Computed values

Hg₃CdS₄ (I4̄2m, tetragonal) by r2SCAN+rVV10 → E_f -0.3 eV per atom
GaAlSb2 (R3m) by HSE06 → E_f -0.3 eV per atom
ZrTaN (P4/nmm, tetragonal) by r²SCAN → E_f -1.3 eV per atom
Hf₆C₅S (C2/m, monoclinic) by r²SCAN → E_f -1.2 eV per atom
BaAs₂ (P2₁/m, monoclinic) by r2SCAN+rVV10 → E_f -1.0 eV per atom
LaTi₂Ir₃ (P6/mmm, hexagonal) by r²SCAN → E_f -0.9 eV per atom
scandium arsenate (P2/c, monoclinic), no spin by HSE06 → E_f -2.3 eV per atom
MgCd4Se5 (I-4) by r2SCAN+rVV10 → E_f -0.9 eV per atom
Hg₃In₂Se₆ (C2, monoclinic) by r2SCAN+rVV10 → E_f -0.5 eV per atom
calcium molybdate (C2/m, monoclinic) by HSE06 → E_f -2.5 eV per atom [measured: CaMoO4 (I41/a): formation enthalpy -1546 kJ/mol, or -2.671 eV/atom (298 K, Kubaschewski's thermochemical tables)]
Nb₄GaC₂ (P6₃/mmc, hexagonal) by PBEsol → E_f -0.6 eV per atom
Rh3Se8 (R-3) by r2SCAN+rVV10 → E_f -0.5 eV per atom
BaZnIn (Pnma) by r2SCAN+rVV10 → E_f -0.4 eV per atom
Th4AlGe (I422) by r²SCAN → E_f -0.4 eV per atom
Ag₂MgSiTe₄ (I4̄2m, tetragonal) by r2SCAN+rVV10 → E_f -0.3 eV per atom
ScTa₃N₆ (P2₁/m, monoclinic) by r²SCAN → E_f -1.3 eV per atom
La₄AgTe₃ (P2/c, monoclinic) by r2SCAN+rVV10 → E_f -1.4 eV per atom
BaAl2O(BO3)2 (R32) by r²SCAN → E_f -3.1 eV per atom
W₁₅MnB₁₆ (C2, monoclinic) by r²SCAN → E_f -0.4 eV per atom
Y₃Au₂ (P4/mbm, tetragonal) by PBEsol → E_f -0.7 eV per atom
RhCuAl₂ (Cmme, orthorhombic) by r²SCAN → E_f -0.8 eV per atom
Ca₃Co₂O₆ (R3̄c, rhombohedral) by r²SCAN → E_f -2.4 eV per atom
Bi8MnIr7O32 (P1) by r2SCANh → E_f -1.0 eV per atom
Zr₂SnSi₃ (C222₁, orthorhombic) by r²SCAN → E_f -0.4 eV per atom